DFT results

Ge1 Mg3 N3 (R-3, No. 148) | r²SCAN (remark: without LO-TO splitting) | highest phonon wavenumber at q = 0 (without LO–TO splitting): 750 cm⁻¹
Cd3 Mn2 Se1 Te4 (I-4m2, No. 119), at the lattice parameters of Cd3Zn2SeTe4 | PET-OMat-S+D3(BJ) (machine-learned potential) (remark: without LO-TO splitting) | highest phonon wavenumber at q = 0 (without LO–TO splitting): 222 cm⁻¹
In2Ga2AsP3 (R3m), at 0.5 GPa | r²SCAN (remark: without LO-TO splitting) | highest phonon wavenumber at q = 0 (without LO–TO splitting): 473 cm⁻¹
open-framework Si (Si24) (Cmcm), +1.6% uniaxial strain along [010], other dimensions held | BEEF-vdW (remark: without LO-TO splitting) | highest phonon wavenumber at q = 0 (without LO–TO splitting): 508 cm⁻¹ [observed: unstrained Si (diamond cubic, Fd-3m): highest zone-centre phonon 520.4 cm⁻¹ (Raman spectroscopy)]